beta-Sn₃N₄ in P6₃/m, #176 | PBE | volume 17.1 Å³ per atom
Fe in Fm3̄m, #225 | PBE (remark: doubtful) | volume 10.4 Å³ per atom [lab value: volume 11.58 Å³/atom (diffraction)]
tantalum molybdenum rhenium sulfide Ta₂MoReS₈ in Cm, #8 | PBE+D3(BJ) | volume 17.7 Å³ per atom
gold iodide AuI in P4₂/ncm, #138 | PET-OMAD-S+D3(BJ) (machine-learned potential) | volume 27.8 Å³ per atom [lab value: volume 32.48 Å³/atom (diffraction)]